tetragonal In6AlN7 in No. 139; PET-OMat-S (machine-learned potential); shear modulus (Hill average) 95.10 GPa; Young's modulus (Hill average) 237.9 GPa; elastic constant C11 314.3 GPa; elastic constant C12 52.09 GPa; elastic constant C13 116.0 GPa; elastic constant C33 235.6 GPa
NaAlSe2 in I-42d; r2SCAN; volume 26.2 Å³/atom; vs lab value: NaAlSe2 (C2/c): volume 24.88 Å³/atom (diffraction)